Calculated properties

| Formula | Symmetry | Case | Method | Remark | Maximum zone-center phonon frequency (no LO-TO splitting) [cm^-1] | expt. |
|---|---|---|---|---|---|---|
| Ag2CuRu | P4mm | - | DFT-PBEsol | without LO-TO splitting | 231 | - |
| GaSbO4 | No. 13 | - | DFT-PBEsol | without LO-TO splitting | 750 | - |
| PtCuPS2 | No. 36 | - | PET-OMAD-S (machine-learned potential) | without LO-TO splitting | 469 | - |
| CrSnO2 | No. 194 | - | DFT-PBEsol | without LO-TO splitting | 551 | - |
| Na2CuRhCl6 | No. 146 | - | DFT (r2SCAN) | without LO-TO splitting | 316 | - |
| HSF | P212121 | - | rVV10 | doubtful: it relaxed to a cell whose proportions differ from the given one's by over 8%; without LO-TO splitting | 2539 | - |
| CuInSnTe3Se | P1 | - | PBE0-1/3 | without LO-TO splitting | 222 | - |
| MgB2O4 | No. 66 | - | DFT-PBEsol | without LO-TO splitting | 1250 | - |
| CaCN2 | No. 194 | - | DFT (r2SCAN) | without LO-TO splitting | 2223 | CaCN2 (R-3m): highest zone-centre phonon = 2031 cm⁻¹ (powder, IR absorption) |
| Ba2SrPbPt2O6 | No. 8 | (010) in-plane biaxial strain of -0.8% | DFT-PBEsol | without LO-TO splitting | 598 | - |
| Sr2IrRuFe2Ge4 | No. 21 | - | DFT-PBEsol | without LO-TO splitting | 288 | - |
| ZrSn2Se4Te2 | P3m1 | +0.75% biaxial strain in the (0001) plane | r²SCAN+D3(BJ) | without LO-TO splitting | 244 | - |
| BaCaPCl | No. 160 | - | PET-OMat-S+D3(BJ) (machine-learned potential) | without LO-TO splitting | 255 | - |
| BeHgMnTe3 | No. 44 | - | MACE-MPA-0 (machine-learned potential) | not the ground state; without LO-TO splitting | 444 | - |
| NaRb2TlF6 | No. 148 | - | DFT (r2SCAN) | without LO-TO splitting | 486 | - |
| Al2B2AsP3 | No. 6 | - | SevenNet-l3i5 (machine-learned potential) | without LO-TO splitting | 678 | - |